Computed values

1. Li2InBi (Fm-3m): r²SCAN+rVV10 bulk modulus 35 GPa
2. La5Sb3 (P6_3/mcm): r2SCAN meta-GGA bulk modulus 55 GPa
3. beta-MgSO4: r²SCAN+rVV10 bulk modulus 80 GPa [experiment: MgSO4 (Cmcm): bulk modulus 64.11 GPa (neutron powder diffraction to 6.4 GPa at room temperature)]
4. Zr4MnCu (P4/mcc): r2SCAN meta-GGA bulk modulus 99 GPa
5. In3AlP4 (I-42m): r2SCAN meta-GGA bulk modulus 74 GPa
6. LiSrPO4 (P61): r2SCAN meta-GGA bulk modulus 75 GPa
7. Zr3TaC4 (Pm-3m): r2SCAN meta-GGA bulk modulus 257 GPa
8. Mn4Co3 (I4/mmm): r2SCAN meta-GGA bulk modulus 162 GPa
9. TiMoC2 (R-3m): r2SCAN meta-GGA bulk modulus 310 GPa
10. GaSiO3 (P-31m): r²SCAN+rVV10 bulk modulus 162 GPa
11. CoAl5 (I4/mcm): r2SCAN meta-GGA bulk modulus 110 GPa
12. MoRu4Ga3 (I4/mmm): r2SCAN meta-GGA bulk modulus 249 GPa